DFT results

According to r2SCAN meta-GGA, tricalcium divanadate [C2/m] has a volume of 12.9 Å³ per atom.

In the lab, ZnRh2O4 (Fd-3m) shows a volume of 11.12 Å³/atom (diffraction). According to r²SCAN+rVV10, spinel zinc rhodate has a volume of 10.9 Å³ per atom.

At the DFT-LDA level, Ni2SnSe3 (nickel tin selenide) [P-3m1] shows a volume of 17.8 Å³ per atom.

According to r²SCAN0, Hf7WO16 (hafnium tungsten oxide) [Fm-3m] has a volume of 10.6 Å³ per atom.

Measurements on Ba2ZnN2 (I4/mmm) find a volume of 22.51 Å³/atom (diffraction). At the r²SCANh level, Ba2ZnN2 (barium zinc nitride) [I4/mmm] shows a volume of 22.4 Å³ per atom.

As measured, Sb8Te9 (R-3m) has a volume of 31.85 Å³/atom (293 K, diffraction). At the rev-vdW-DF2 level, Sb8Te9 [R-3m] shows a volume of 32.5 Å³ per atom.

According to r2SCAN meta-GGA, InZr7N8 [Fm-3m] has a volume of 12.2 Å³ per atom.

At the r2SCAN meta-GGA level, intermetallic Eu5Al9 [R-3m] shows a volume of 23.2 Å³ per atom.

According to r²SCAN+U, GdBiCr2O8 (gadolinium bismuth chromium oxide) [Imm2] has a volume of 13.9 Å³ per atom.

According to r2SCAN meta-GGA, Heusler Co2FeSn [Fm-3m] has a volume of 13.2 Å³ per atom.

At the r²SCAN+rVV10 level, FeTa2S6 [P-31m] shows a volume of 19.7 Å³ per atom.

According to r2SCAN meta-GGA, InZr4N3 (indium zirconium nitride) [P63/mmc] has a volume of 14.7 Å³ per atom.